Q: What does PET-OMAD-S (machine-learned potential) give for barium titanium molybdenum oxide (Ba₂TiMoO₆) [P4/mmm, tetragonal] (biaxial ε∥ = -1%, (001) plane)?
A: The energy relative to the unstrained cell is 2.959 meV/atom and the mean in-plane stress, positive in tension is -3.803 GPa.

Q: What does DFT-HSE06 give for Cd₄MgSe₂Te₃ [I-4m2, tetragonal]?
A: The calculated smallest direct gap is 1.655 eV.

Task: estimate the SCAN result for Al₂MgCGe [P3m1, trigonal].
Answer: density of states within about 0.2 eV of the Fermi level 0.134 states/eV per atom

Q: What does revPBE give for the Fe-Co compound Fe₃Co₂ [I4/mmm, tetragonal]?
A: The net moment is 2.27 μB/atom.

Task: estimate the DFT (LDA) result for MgBrI [P3m1, trigonal] (+1.6% uniaxial deformation along [11-20], cell otherwise fixed).
Answer: energy relative to the unstrained cell 1.108 meV/atom and uniaxial stress, positive in tension 0.874 GPa

Task: estimate the DFT-r2SCAN result for lithium palladium gallium fluoride (LiPdGaF₆) [P-31c, trigonal] (biaxial ε∥ = -1%, (0001) plane).
Answer: lattice constant a 5.015 Å, lattice constant c 9.287 Å, density 4.878 g/cm³, mean distance to the nearest neighbour 1.938 Å, shortest distance from Li to its first shell of neighbours 1.970 Å and longest distance from Li to its first shell of neighbours 1.970 Å
Experimentally, unstrained LiPdGaF6 (P-31c) has a = 5.057, c = 9.237 Å (single crystal, single-crystal four-circle diffractometry).

Q: What does DFT-PBEsol give for CaTiAsI [Pmm2]?
A: The volume is 30.5 Å³/atom.

Q: What does DFT-PBE give for Fe₂BaP₂O₈ [P-1, triclinic] (+1.6% [010] uniaxial strain)?
A: The largest spin moment on one atom is 3.578 μB, the energy relative to the unstrained cell is 0.084 meV/atom and the uniaxial stress, positive in tension is -0.542 GPa.
As measured, unstrained Fe2BaP2O8 (R-3) has an ordered moment of 5 μB (for Fe, powder neutron diffraction).

Q: What does MACE-MPA-0 (machine-learned potential) give for GeSi₆C₆Sn [R3m, rhombohedral] (+2% [11-20] uniaxial strain)?
A: The volume is 12.5 Å³/atom.

Q: What does DFT-PBE give for calcium strontium tin oxide (CaSrSn₂O₆) [P4/mmm, tetragonal] (cell parameters taken from CaSrTi₂O₆)?
A: The calculated band gap is 2.95 eV.

Task: estimate the GFN1-xTB (tight binding) result for niobium tungsten molybdenum sulfide (NbW₂MoS₈) [Pmm2, orthorhombic] (biaxial ε∥ = +1%, (010) plane).
Answer: density of states within about 0.4 eV of the Fermi level 0.303 states/eV per atom, energy relative to the unstrained cell 2.224 meV/atom and mean in-plane stress, positive in tension 1.867 GPa

Task: estimate the DFT (LDA) result for In5GaN6 [P3m1].
Answer: energy of formation -0.45 eV/atom

Q: What does mBJ give for GeSi₂O₆ [C2, monoclinic] (+1% [001] uniaxial strain)?
A: The calculated band gap is 7.22 eV.

Q: What does rigid-ion Morse (force field) give for Ba2ZrTiO6 [P4/mmm] (+2% uniaxial strain along [110])?
A: The volume is 14.0 Å³/atom.

Task: estimate the PW91 result for CaCu5-type Cu₅Y [P6/mmm, hexagonal].
Answer: density of states at the Fermi level 0.524 states/eV per atom

Task: estimate the PET-MAD-S 1.6 (machine-learned potential) result for AlB2-type ZrB₂ [P6/mmm, hexagonal] (biaxial ε∥ = -1.2%, (0001) plane) (remark: without LO-TO splitting).
Answer: top optical phonon 711 cm-1